Crystal; Space group; System; Theory; Atomic volume [A^3/atom]; expt.
Cd1 Cu2 S2 Se2 Si1; Fmm2, #42; at a pressure of 2 GPa; r2SCAN; 20.2; -
F2 N2 Zn1; C2/m, #12; at a pressure of 2 GPa; HSE06+D3(BJ); 13.1; -
B4 W1 Y1; P6/mmm, #191; -; PET-OMat-S (machine-learned potential); 10.1; -
Mo2Cr3Fe; R-3m; -; MS-B86bl; 12.5; -
Li2BaGeO4; I-42m; -; SevenNet-l3i5 (machine-learned potential); 13.5; -
Ni1 W1; Pmma, #51; -; PBEsol; 12.9; -
C3 Ca2; Pnnm, #58; -; vdW-DF3-opt1; 16.6; -
VHfTaC3; P-3m1; -; PBEsol; 10.6; -
HfO2; P42/nmc; -1.2% biaxial strain in the (100) plane; rev-vdW-DF2; 10.8; unstrained HfO2 (P21/c): volume 11.53 Å³/atom (diffraction)
A15 V3Ir; -; (111) plane strained biaxially by +1.2%; r2SCAN; 13.6; unstrained V3Ir (Pm-3n): volume 13.70 Å³/atom (diffraction)
ordered GaSe0.5S0.5; P3m1, #156; +1% strain applied along the [1-100] axis; LDA; 22.2; -
Al2 Ga2 Se3 Te3; Cm, #8; -; rVV10; 27.0; -